First-principles data

Q: What does r2SCAN give for Ni₃Cu₄Zn (C2/m)?
A: The ρ is 9.20 g/cm³, the signed distance to the hull of all other phases (positive above) is 39 meV per atom, the atomisation energy per atom is 3.90 eV/atom and the electronic density of states at the Fermi level N(EF) is 0.55 per eV per atom.

Task: estimate the HSE06 result for MgZnTeSe (R3m).
Answer: calculated energy gap 2.5 eV

Task: estimate the HSE06 with spin-orbit coupling result for Ag₂HgSiSe₃S (P1).
Answer: ΔEg (smallest vertical gap minus band gap, HSE06 with SOC) 0.10 eV and Eg(HSE06) − Eg(HSE06+SOC) 0.02 eV

Task: estimate the r2SCAN result for Zr3TiFe8 (R3m).
Answer: total magnetic moment per atom 1.2 Bohr magnetons per atom

Task: estimate the r2SCAN result for B2 NiSi (Pm-3m).
Answer: volume per atom 11 Å^3/atom
When NiSi (Pnma) is measured, the volume is 12.15 Å³/atom (diffraction).

Task: estimate the HSE06 (on a learned potential's structures, which DFT didn't relax again where its forces were small, with any size correction from that potential's own relaxations, and in HSE06's lattice) result for BaTa₄O₆ (P4/mmm).
Answer: HSE06 migration barrier of interstitial Cu along the lowest-energy path 1.445 eV

Q: What does r2SCAN give for ordered Hf₀.₅Ti₀.₅O₂ (P1̄)?
A: The shear modulus is 75 GPa and the Young's modulus is 199 GPa.

Q: What does r2SCAN give for Co₅O₈ (C2/m)?
A: The formation energy is -1.2 eV/atom.

Task: estimate the DD-RSH-CAM with spin-orbit coupling result for NaCd₂InTe₄ (I4̄2m).
Answer: calculated DD-RSH-CAM minimum direct gap minus fundamental gap 0.00 eV

Task: estimate the r2SCAN result for LaSc3Te6 (P21/m).
Answer: volume per atom 30 Å^3/atom

Q: What does HSE06+D3 give for Ga₄SnBi₂Te (I4̄2m)?
A: The total magnetic moment per atom is 0.0 Bohr magnetons per atom.

Q: What does r2SCAN+rVV10 give for ordered CdSn₀.₅Si₀.₅As₂ (I4̄)?
A: The formation energy is -0.2 eV/atom.

Task: estimate the PBEsol result for PtGa (P6₃/mmc).
Answer: calculated energy gap 0.0 eV
As measured, PtGa (B20, P213) has a band gap of 0 eV (a metal, no gap).

Q: What does r2SCAN give for SrFe₂(P₂O₇)₂(112) (P1̄)?
A: The VBM depth below vacuum is 7.9 eV.

Task: estimate the r2SCAN+rVV10 result for RhSbS (P2₁3).
Answer: calculated smallest direct gap 1.40 eV

Task: estimate the the study of doping limits (r2SCAN, against HSE06's band edges) result for PtGeS (Pca2₁).
Answer: p-type pinning energy relative to the VBM -0.40 eV and CBM energy minus n-type Fermi-level pinning energy -0.80 eV

Q: What does HSE06+D3 give for Sb2Se3 (R-3m)?
A: The calculated energy gap is 0.0 eV.
Experiment gives Sb2Se3 (Pnma) a band gap of 1.2 eV (300 K).

Q: What does r2SCAN give for K₃Nd(PO₄)₂ (P2₁/m)?
A: The volume per atom is 14 Å^3/atom.

Task: estimate the HSE06 result for CaLu₂O₄ (Pnma).
Answer: total magnetic moment per atom 0.0 Bohr magnetons per atom

Task: estimate the r2SCAN result for Ti₃PdZn₂ (P4mm).
Answer: volume per atom 15 Å^3/atom

Q: What does r2SCAN give for Ca₃Pd₄Si₄ (Immm)?
A: The incompressibility is 95 GPa.

Task: estimate the r2SCAN result for CaTiSe₂ (R3̄m).
Answer: maximum local magnetic moment 1.43 μ_B, μ_0M_s 0.00 T and energetic preference for ferromagnetism over the lowest-lying alternative ordering -67 meV per magnetic atom

Q: What does r2SCAN give for Fe₃InGe₂ (P6/mmm)?
A: The shear modulus is 67 GPa and the Young's modulus is 170 GPa.

Task: estimate the r2SCAN result for δ′-SrSiO₃ (P2₁/c).
Answer: shear modulus 45 GPa and Young's modulus 115 GPa